Calculated properties

crystal & space group & case & method & remark & result & experiment \\
\hline
FeO & P42/mmc & - & CHGNet 0.3.0 (machine-learned potential) & not the ground state & cell volume per atom 12.7 A^3/atom & FeO (R-3m): volume 10.04 Å³/atom (12 K, diffraction) \\
HfV$_5$Sn$_2$ & No. 115 & - & HSE06 & - & calculated energy band gap 0.00 eV & - \\
Y$_2$PdRh & No. 123 & - & revTPSS & - & density of states N(E) averaged over approximately E$_F$ ± 0.2 eV 0.625 states/eV per atom; average Fermi velocity 5.140 10⁵ m/s & - \\
CsKAgSb & No. 11 & (001) biaxial strain, ε = -2.4% & DD-r2SCANH & - & calculated E$_g$ (direct) 2.062 eV & - \\